First-principles data

Al2 As1 P1 (11-20) (R3m), 9.9 Å thick layer by RPBE => theoretical direct gap E_g,dir 1.295 eV
MnZnO2 (P-6m2), (11-20) surface, 3.6 Å film by WC (remark: not the ground state) => DOS near E_F (about ±0.2 eV) 0.152 states/eV per atom, degree of spin polarisation around E_F 52.22 %, largest atomic spin magnetic moment 4.543 μB
Ge4 S1 Se3 (Pm) by rev-vdW-DF2 => modulus of rigidity (Hill average) 20.59 GPa, VRH Young's modulus 50.38 GPa, Poisson's ratio (Voigt–Reuss–Hill average) 0.223
Se4 Sn1 Zr1 (C2/m), atomically thin sheet, 2 layers thick by LDA => cleavage energy 0.2 J/m2
Mg6SbAs3 (Cm) by PET-MAD-S 1.6 (machine-learned potential) => modulus of rigidity (Hill average) 23.21 GPa, VRH Young's modulus 59.96 GPa, highest phonon frequency at q = 0 for the cell used in the calculation 347.8 cm^-1, energy of mixing ΔE_mix (reference states: Mg3Sb2 and Mg3As2, both in space group P-3m1) 15.23 meV per atom, Poisson's ratio (Voigt–Reuss–Hill average) 0.292, aggregate compressional wave velocity V_P 4.672 km/s
Ge2N2O (Cmc21) by PBEsol => mean atomic volume 14 A^3/atom [lab value: volume = 13.68 Å³/atom (diffraction)]
Ga1 In1 N2 (Cm) by PBE => harmonic mean of the directional hole effective masses 0.202 m₀
Ge13 Si3 (Cm), H_i^{×} center, Ge-rich case, periodic cell with 32 atoms by optB88-vdW (remark: doubtful: it includes the strain energy of another functional's geometry) => ΔE_f 1.0 eV
SnGeO4 (Cmmm), (010) surface, 9.8 Å film by MACE-MPA-0 (machine-learned potential) => surface formation energy 1.1 J/m2
Cu1 Ni3 Sn2 (Immm) by PBE => mean atomic volume 15 A^3/atom
Al2 La1 O6 Y1 (R32), v_Al^{×} center, pure-element reservoirs, 40-atom supercell by PBE => ΔE_f 11.5 eV
Al1 Sb1, slab model of the (110) surface, approx. thickness 9 Å, As instead of the outermost Sb by RPBE => theoretical direct gap E_g,dir 1.082 eV
Co2 Fe3 Ni1 (P4/mmm) by LDA => DOS near E_F (about ±0.4 eV) 1.205 states/eV per atom, degree of spin polarisation around E_F -57.70 %, largest atomic spin magnetic moment 2.563 μB
Mg1 O2 Zn1 (P4/mmm) by PBE+D3 => mean atomic volume 10 A^3/atom
Ca1 Cr1 O4 (I41/amd), v_O^{×} center, periodic cell with 36 atoms by PBE => theoretical widest DOS gap near the Fermi level E_F 1.113 eV, theoretical energy gap between occupied and unoccupied states 0.000 eV
In2 S1 Se1 (P3m1) by PBE+D3(BJ) => mean atomic volume 28 A^3/atom
C40 TaGe2 (0001), 17.9 Å thick layer by PBEsol => DOS near E_F (about ±0.2 eV) 0.576 states/eV per atom
InGaPSb (P3m1), (11-20) surface, 6.3 Å film by PBEsol => surface formation energy 0.5 J/m2
H4 Li1 N2 Na1 (Fdd2) by PBEsol+D3(BJ) => harmonic mean of the directional hole effective masses 1.160 m₀
Pt3Pd3SiGe2 (P-6) by PBE => DOS near E_F (about ±0.4 eV) 0.205 states/eV per atom
MnFePdNi2Pt3 (Amm2) by MACE-MPA-0 (machine-learned potential) => compression modulus 199 GPa
FeB-type TiSi (001) (Pnma), 7.4 Å thick layer by PBE => workfunction 4.0 eV
Cd1 S2 Zn1 (P-4m2) by Stillinger-Weber (force field) => mean atomic volume 22 A^3/atom
Hf1 Se2 Te2 Zr1 (P2/m), atomically thin sheet, 1-layer by r²SCAN+D3(BJ) => workfunction 5.0 eV
Mo1 Ta1 W1 (Amm2) by WC => DOS near E_F (about ±0.2 eV) 0.468 states/eV per atom
Al4 As2 P1 Sb1 (P-42m), Se_P center, site fraction 1/4 by PBEsol+D3(BJ) (remark: doubtful: it includes the strain energy of another functional's geometry) => substitution energy E_sub 0.3 eV
Co2 Ni1 S4 (Fd-3m) by r2SCAN => DOS near E_F (about ±0.4 eV) 0.532 states/eV per atom
Al1 In2 P3 (P3m1), Ar_i^{×} center, pure-element reservoirs, 24-atom supercell by PET-OMat-S (machine-learned potential) => ΔE_f 4.2 eV
C5 Ge1 Si6 (P1), Ge_C^{×} center (site 1 of 5), periodic cell with 24 atoms by PBE => avg. 1NN radial relaxation around the defect (+ outward, − inward) 0.307 Å, greatest distance moved by any host atom 0.380 Å
Ca1 Mn1 Si1 (P4/nmm), Ga_Si center, site fraction 1/8 by r2SCAN (remark: doubtful: it includes the strain energy of another functional's geometry) => substitution energy E_sub 0.4 eV
Ge1 Si1 (110) (C2/c), 9.9 Å film with H-terminated surfaces by PBEsol => EA 3.5 eV
Ge2 S1 Te1 (R3m), v_S^{×} center, periodic cell with 28 atoms by rev-vdW-DF2 => avg. 1NN radial relaxation around the defect (+ outward, − inward) -0.002 Å, greatest distance moved by any host atom 0.087 Å